Simulation summary

GeBi2Se4 (space group R-3m) (at 1 GPa) was studied in rVV10 (remark: without LO-TO splitting), where its maximum zone-center phonon frequency (no LO-TO splitting) equals 176 cm⁻¹. Within HSE06, TaAgTe3 (space group Cmcm) (remark: doubtful: it includes the strain energy of another functional's geometry) is found to have an enthalpy of formation of -0.32 eV atom⁻¹. Al8La3Ba (space group P3m1) was studied in HSE06, where its theoretical energy band gap equals 0.00 eV. SnGe (space group P3m1) (at 4.5 GPa) was studied in PET-OMat-S (machine-learned potential), where its atomic volume equals 27.8 Å^3/atom. Within r²SCAN, Al2InN3 (space group Imm2) is found to have an atomic volume of 11.9 Å^3/atom. Within GFN1-xTB (tight binding), Ga5P2As2Sb (space group R3m) is found to have a K0 of 61 GPa. Within rVV10, Al2Ga2Te3S3 (space group Cm) is found to have a theoretical energy band gap of 0.90 eV. Within r²SCAN, Ru3As7P5 (space group P1) (remark: doubtful) is found to have a mean clamped-ion dielectric constant of 17.55 and a directionally averaged long-wavelength refractive index of 4.189. PtZr2H2 (space group I4/mmm) was studied in r²SCAN, where its mass density equals 9.696 g cm⁻³, its average nearest-neighbour interatomic distance equals 2.264 Å, its lattice constant a equals 3.262 Å, its c-axis lattice parameter equals 12.21 Å and its mean Pt-site bond distance (CN = 20) equals 3.187 Å. Within PBEsol, ZrO2 (space group Pca21) is found to have a lowest Γ-point phonon frequency excluding acoustic modes (imaginary reported as negative) of 123.8 cm⁻¹, a directionally averaged lattice thermal conductivity κL at 300 K of 9.051 W/m-K and a κl,avg (300 K, no isotope scattering) of 9.130 W/m-K. Experiment gives ZrO2 (phase not stated) a thermal conductivity of 2 W/(m K) (273 to 1473 K). Within r²SCAN, ZnVF6 (space group P312) (remark: doubtful: the run may have ended in a false, metastable or unconverged electronic or spin state) is found to have a theoretical energy band gap of 0.00 eV. Within LDA, AlInSe2 (space group I4/mcm) is found to have a Debye temperature derived from elastic moduli of 260.0 K. InF (space group I4/mmm) was studied in r2SCAN+rVV10, where its atomic volume equals 22.7 Å^3/atom. ZnTe (+1.5% shear strain between [110] and [001]) was studied in RS-DDH, where its theoretical Eg (direct) equals 2.079 eV. Experimentally, unstrained ZnTe (F-43m) has a band gap of 2.26 eV (bulk). Within PBEsol, TaGe2 (space group I4/mmm) is found to have an atomic volume of 15.9 Å^3/atom. Experimentally, TaGe2 (P6222) has a volume of 15.79 Å³/atom (diffraction). AuInSe2 (space group R3m) was studied in PET-MAD-S 1.6 (machine-learned potential), where its enthalpy of formation equals -0.20 eV atom⁻¹.